| Crystal | Space group | System | Method | Volume [Å³ per atom] | lab value |
|---|---|---|---|---|---|
| HfZr3O8 | I-42m | - | DFT-PBE | 11.5 | - |
| AlAuFeMn | F$\bar{4}$3m | - | MACE-MPA-0 (machine-learned potential) | 14.1 | - |
| HfGeO4 | P-4m2 | at 3 GPa | DFT-PBE | 10.6 | HfGeO4 (I41/a) at ambient pressure: volume = 10.34 Å³/atom (diffraction) |
| h-boron nitride | P6$_3$/mmc | - | rev-vdW-DF2 | 9.0 | volume = 9.04 Å³/atom (diffraction) |
| Cu$_7$InO$_4$ | C2/m | (001)-plane biaxial strain: +1.2% | optB88-vdW | 14.7 | - |
| Ga2AlN3 | P-3m1 | at 3 GPa | DFT-PBE | 9.2 | - |
| AgAuCu$_2$ | Pmm2 | (001)-plane biaxial strain: -1% | EAM (force field) | 14.6 | - |
| Zr$_2$PbBaO$_6$ | Pmm2 | (010)-plane biaxial strain: +1.5% | DFT-PBE | 15.3 | - |
| ZnCr$_4$SiC$_2$ | P$\bar{6}$m2 | (0001)-plane biaxial strain: +1.6% | DFT-PBEsol | 10.7 | - |
| Al$_3$ScO$_6$ | Cm | - | SevenNet-l3i5 (machine-learned potential) | 10.6 | - |
| Al$_2$Ga$_2$PAs$_3$ | Cm | under uniaxial strain of +2% in the [100] direction | MACE-MPA-0 (machine-learned potential) | 23.1 | - |
| digallium trisulfide (Ga$_2$S$_3$) | Imm2 | P = 6 GPa | DFT (LDA) | 18.3 | Ga2S3 (Cc) at ambient pressure: volume = 21.34 Å³/atom (294 K, diffraction) |
| ZnPdTi$_2$ | P4/mmm | (001)-plane biaxial strain: -1% | DFT-r2SCAN | 15.4 | - |
| alpha-caesium chloride | Pm$\bar{3}$m | (110)-plane biaxial strain: +1.5% | DFT (LDA) | 31.7 | unstrained CsCl (Pm-3m): volume = 34.84 Å³/atom (diffraction) |
| cinnabar-type mercury(II) telluride | - | P = 0.5 GPa | AM05 | 30.1 | HgTe (F-43m) at ambient pressure: volume = 33.50 Å³/atom (diffraction) |
| TaNbC2 | R-3m | - | DFT-PBE | 11.2 | - |
| Ni$_3$Fe$_2$ | R$\bar{3}$m | (0001)-plane biaxial strain: -0.75% | DFT-PBEsol | 10.6 | - |
| Sn$_5$GeSi$_4$ | Imm2 | - | DFT-PBE | 28.6 | - |
| Sc$_2$Y$_2$BN$_5$ | I4/mmm | - | DFT-PBE | 12.5 | - |
| PtRuGeSi | Pmc21 | - | DFT-PBE | 15.1 | - |
| HfSn3O8 | I-42m | at 7.5 GPa | PET-MAD-S 1.6 (machine-learned potential) | 10.9 | - |
| SrPbSnTiO6 | I-4 | +1.5% biaxial strain in the (100) plane | PET-OMat-S (machine-learned potential) | 13.4 | - |
| dhcp copper | - | - | EAM (force field) | 11.8 | Cu (Fm-3m): volume = 11.81 Å³/atom (diffraction) |
| tin difluoride (SnF$_2$) | P4$_2$/mnm | - | DFT-PBEsol | 18.9 | SnF2 (P212121): volume = 18.11 Å³/atom (diffraction) |